First-principles data

MACE-MPA-0 (machine-learned potential) gives tetragonal InAg₃Ba (#107) (remark: doubtful: it relaxed to a cell whose proportions differ from the given one's by over 8%) a volume of 27.1 Å³/atom. r²SCAN predicts that KNa2AsO4 (I-42m) has a volume of 14.9 Å³/atom. HSE06+D3(BJ) gives the Br(O) defect (site 1 of 2) in monoclinic tritin tetroxide (#14) (1-in-16 replacement) (remark: doubtful: it includes the strain energy of another functional's geometry) a substitution energy of 4.24 eV. Measurements on Ni (Fm-3m) find an ordered moment of 0.6 μB (for Ni, reduced to saturation at 0 K). HISS predicts that rhombohedral nickel (#166) (remark: doubtful: the run may have ended in a false, metastable or unconverged electronic or spin state) has a density of states within about 0.4 eV of the Fermi level of 0.215 states/eV per atom, a spin polarisation near the Fermi level of -0.88 % and a largest spin moment on one atom of 1.046 μB. r²SCAN gives orthorhombic Au₂NiLa (#63) a volume of 19.7 Å³/atom. MS-B86bl predicts that the Ag(Hg) defect (site 2 of 3) in monoclinic ordered Hg₀.₆Zn₀.₄Se (#8) (1-in-9 replacement) (remark: doubtful: the moment doesn't fit the electron count, so bands are partly filled on this k-mesh) has a net spin moment of the cell of 0.555 μB and a largest spin moment on one atom of 0.063 μB. BEEF-vdW predicts that monoclinic Pd₆IrCo₅ (#8) (dopants far apart) (remark: doubtful: it includes the strain energy of another functional's geometry) has an interaction energy of the pair (negative for attraction) of 0.282 eV. As measured, undoped CdSnO3 (ilmenite, R-3) has a band gap of 3.07 eV. DD-PBE0 gives the neutral Sn(Cd) defect in ilmenite cadmium metastannate (#148) (calculated in a cell of 40 atoms) a calculated widest gap near the Fermi level of 1.836 eV and a calculated gap between filled and empty levels of 1.827 eV. LDA gives the neutral V(Nb) defect (site 2 of 3) in trigonal Nb₁₀Si₆C (#162) (calculated in a cell of 34 atoms) a density of states within about 0.4 eV of the Fermi level of 0.475 states/eV per atom. r²SCAN predicts that the neutral V(Zr) defect (site 2 of 3) in rhombohedral Zr₅S₈ (#166) (calculated in a cell of 26 atoms) has a mean outward shift of the defect site's first shell of neighbours of 0.026 Å and a largest shift of a host atom of 0.077 Å. r²SCAN gives the In(Sn) defect in orthorhombic SnTiS₄ (#30) (1-in-4 replacement) a density of states within about 0.4 eV of the Fermi level of 0.365 states/eV per atom. r²SCAN predicts that hexagonal Co₃Ti₇ (#186) has a lattice constant a of 8.195 Å and a lattice constant c of 5.219 Å. LDA gives orthorhombic AuScY₂(010) (#44) (10.2 Å thick layer) a density of states within about 0.2 eV of the Fermi level of 1.719 states/eV per atom. MS1 gives a (101) film of Sr2BiF2 (about 8 Å thick (on the ordered crystal's own axes)) a calculated band gap of 0.00 eV. PBEsol gives B substituting for Zn (site 1 of 6) in AgZn3GaS5 (P1) (1 in 12) (remark: doubtful: the moment doesn't fit the electron count, so bands are partly filled on this k-mesh) a net spin moment of the cell of 0.889 μB and a largest spin moment on one atom of 0.190 μB. HSE06 predicts that monoclinic TaBa₂N₃(001) (#15) (6.6 Å thick layer) has a calculated band gap of 2.53 eV.